Calculated properties

GW (G0W0 from r²SCAN) predicts that orthorhombic LiTaS₃ (#62) (+2% (010) biaxial strain) has a calculated lowest direct bandgap of 1.814 eV.

r2SCAN gives rhombohedral ZnCN₂ (#166) a V/N of 10.6 Å^3/atom. In the lab, ZnCN2 (I-42d) shows a volume of 13.16 Å³/atom (293 K, diffraction).

PBEsol gives tetragonal HfZrTi₂Pd₄Cu₄In₄ (#121) an enthalpy of formation of -0.44 eV per atom.

HSE06 gives Cu3PSe4 (Pmn21) (-2% biaxial strain in the (001) plane) a calculated E_g of 1.20 eV. Experimentally, Cu3PSe4 (Pmn21) has an optical gap of 1.4 eV (at room temperature, by diffuse reflectance, on a powder).

SevenNet-0 (machine-learned potential) gives cubic Cs₂PF₆ (#225) (remark: without LO-TO splitting) a highest optical phonon frequency at Γ of 749 cm⁻¹.

PET-OMAD-S (machine-learned potential) gives orthorhombic BaGa₂Se₂Te₂ (#66) a bulk modulus of 25 GPa.

PBEsol predicts that AuNiSn (P-62m) has an electronic density of states near the Fermi level (within about 0.2 eV) of 0.530 states/eV per atom.

PBEsol predicts that trigonal InGaAl₂N₄ (#156) has a unit-cell parameter a of 3.226 Å, a c of 10.55 Å, a mass density of 5.144 g/cm3 and an average distance from each atom to its closest neighbor of 1.929 Å.